DFT results

| formula | space group | case | method | remark | result | experimental value |
|---|---|---|---|---|---|---|
| Pb₂SnCdTe₄ | R3m | R3m-ordered, unlike-pair fraction 30% | PET-OMAD-S (machine-learned potential) | - | shear modulus (VRH average) 16.75 GPa; Hill Young's modulus EH 44.44 GPa; maximum phonon frequency at Γ (simulation cell) 129.5 1/cm; ΔE vs. R3̄m order -0.407 meV atom⁻¹; νH 0.326; polycrystalline longitudinal elastic wave velocity vl 2.901 km s⁻¹ | - |
| BaPd₂ | P6/mmm | - | PET-OMAD-S (machine-learned potential) | - | shear modulus (VRH average) 19.69 GPa; Hill Young's modulus EH 53.30 GPa; νH 0.353; polycrystalline longitudinal elastic wave velocity vl 3.366 km s⁻¹; S-wave velocity of the polycrystalline material 1.603 km s⁻¹; Debye temperature (elastic) 182.9 K | - |
| Ti₃Mn₂Pd | P4/mmm | - | MACE-MPA-0 (machine-learned potential) | - | shear modulus (VRH average) 61.58 GPa; Hill Young's modulus EH 163.3 GPa; C11 268.4 GPa; C12 91.15 GPa; C13 112.7 GPa; C33 240.5 GPa | - |
| TiCo₆Pt₅ | Cmmm | - | EAM (force field) | - | shear modulus (VRH average) 65.96 GPa; Hill Young's modulus EH 180.2 GPa; νH 0.366; polycrystalline longitudinal elastic wave velocity vl 4.618 km s⁻¹; S-wave velocity of the polycrystalline material 2.124 km s⁻¹; Debye temperature (elastic) 302.8 K | - |
| MgIn₂SiO₆ | R3̄ | in the MgY₂SiO₆ lattice | MACE-MPA-0 (machine-learned potential) | - | shear modulus (VRH average) 81.35 GPa; Hill Young's modulus EH 205.9 GPa; C11 299.7 GPa; C12 116.8 GPa; C13 57.68 GPa; C33 266.9 GPa | - |
| Pb2BiI | R-3m | - | r2SCAN meta-GGA | - | shear modulus (VRH average) 16.10 GPa; Hill Young's modulus EH 41.21 GPa; C11 55.58 GPa; C12 19.46 GPa; C13 22.75 GPa; C33 41.51 GPa | - |
| Sr₂CuSb | Fm3̄m | in the Sr₂AuSb lattice | r2SCAN meta-GGA | - | shear modulus (VRH average) 22.04 GPa; Hill Young's modulus EH 49.88 GPa; C44 17.84 GPa; S-wave velocity of the polycrystalline material 2.126 km s⁻¹; Debye temperature (elastic) 221.6 K | - |
| IrCo₂NiGe₄ | Pm | - | MACE-MPA-0 (machine-learned potential) | - | shear modulus (VRH average) 62.91 GPa; Hill Young's modulus EH 164.8 GPa; νH 0.310; polycrystalline longitudinal elastic wave velocity vl 4.849 km s⁻¹; S-wave velocity of the polycrystalline material 2.546 km s⁻¹; Debye temperature (elastic) 350.9 K | - |
| Cr₂NiZn | P4/mmm | - | PET-OMat-S (machine-learned potential) | - | shear modulus (VRH average) 47.10 GPa; Hill Young's modulus EH 121.5 GPa; maximum phonon frequency at Γ (simulation cell) 292.1 1/cm; νH 0.290 | - |
| Ta₂NbMo₆ | C2/m | - | PET-OMat-S (machine-learned potential) | - | shear modulus (VRH average) 84.01 GPa; Hill Young's modulus EH 224.6 GPa; νH 0.337; polycrystalline longitudinal elastic wave velocity vl 5.448 km s⁻¹; S-wave velocity of the polycrystalline material 2.701 km s⁻¹; Debye temperature (elastic) 354.5 K | - |
| BaCo2Sn2 | I4/mmm | - | PET-OMat-S (machine-learned potential) | - | shear modulus (VRH average) 23.69 GPa; Hill Young's modulus EH 61.86 GPa; C11 101.2 GPa; C12 30.92 GPa; C13 42.43 GPa; C33 57.53 GPa | - |
| La2Zr2O7 | C2/m | - | CHGNet 0.3.0 (machine-learned potential) | - | shear modulus (VRH average) 20.53 GPa; Hill Young's modulus EH 57.57 GPa; νH 0.402; polycrystalline longitudinal elastic wave velocity vl 5.203 km s⁻¹; S-wave velocity of the polycrystalline material 2.107 km s⁻¹; Debye temperature (elastic) 267.7 K | La2Zr2O7 (Fd-3m): Young's modulus = 236.2 GPa (polycrystal, 95.5% dense, pulse-echo), longitudinal speed of sound = 6.371 km/s (polycrystal, 98.75% dense, ultrasonic reflection), transverse speed of sound = 3.72 km/s (polycrystal, 98.75% dense, ultrasonic reflection); La2Zr2O7 (pyrochlore, Fd-3m): shear modulus = 94.2 GPa (ceramic, 298 K, fully dense value, ultrasonic pulse-echo), Poisson's ratio = 0.268 (298 K, ultrasonic pulse-echo) |
| BiAlCl₆ | R3̄ | - | GGA-PBEsol | - | shear modulus (VRH average) 19.01 GPa; Hill Young's modulus EH 46.61 GPa; C11 49.36 GPa; C12 8.33 GPa; C13 21.47 GPa | - |
| ZnPb₂SnS₄ | C2/m | - | PET-OMat-S (machine-learned potential) | doubtful: it relaxed to a cell whose proportions differ from the given one's by over 8% | shear modulus (VRH average) 16.92 GPa; Hill Young's modulus EH 40.91 GPa; νH 0.209; polycrystalline longitudinal elastic wave velocity vl 2.796 km s⁻¹; S-wave velocity of the polycrystalline material 1.696 km s⁻¹; Debye temperature (elastic) 189.2 K | - |
| VW₄Si₃ | I4/mcm | - | PET-OMAD-S (machine-learned potential) | - | shear modulus (VRH average) 128.4 GPa; Hill Young's modulus EH 329.8 GPa; C11 450.4 GPa; C12 184.6 GPa; C13 155.4 GPa; C33 402.7 GPa | - |
| Ba₂SrSn₂O₇ | I4/mmm | - | SevenNet-l3i5 (machine-learned potential) | - | shear modulus (VRH average) 64.04 GPa; Hill Young's modulus EH 161.2 GPa; C11 210.4 GPa; C12 57.69 GPa; C13 66.83 GPa; C33 197.8 GPa | - |